## hafnium titanium niobium silicide (HfTiNb₂Si₈) in Imm2
r²SCAN results
computed bandgap energy: 0.00 eV

## zinc-blende InSb, +2.4% uniaxial strain along [111]
PBE results
computed bandgap energy: 0.00 eV
experimental value: unstrained InSb (zincblende, F-43m): band gap 0.17 eV (300 K)

## gold copper antimonide (AuCuSb) in Pmm2, -1.5% biaxial strain in the (001) plane
PBEsol+D3(BJ) results
computed bandgap energy: 0.00 eV

## W2Mo in Fmmm, +0.75% uniaxial strain along [010]
r²SCAN results
computed bandgap energy: 0.00 eV

## KInOSe in Pmm2, +1.2% uniaxial strain along [100]
LDA results
computed bandgap energy: 0.00 eV

## iridium vanadium oxide (Ir₃VO₆) in R3
r²SCAN results
computed bandgap energy: 0.49 eV

## Sr2ZnTeO6 in I4/m
r²SCAN results
computed bandgap energy: 2.33 eV
experimental value: Sr2ZnTeO6 (C2/m): band gap 4.14 eV (powder, 298 K, diffuse reflectance)

## CsB3C5 in Amm2
PBEsol results
computed bandgap energy: 0.00 eV

## PbGeH8 in Amm2
rev-vdW-DF2 results
computed bandgap energy: 0.00 eV

## molybdenum selenide (MoSe₂), 2D slab
HSE06@PBE results
computed bandgap energy: 2.06 eV

## TiSiO₄ in Cmmm
B3PW91 results
computed bandgap energy: 2.86 eV

## Ag-Sn compound Ag₃Sn in Fm3̄m
SCAN results
computed bandgap energy: 0.00 eV
experimental value: Ag3Sn (Pmmn): band gap 0 eV (a metal, no gap)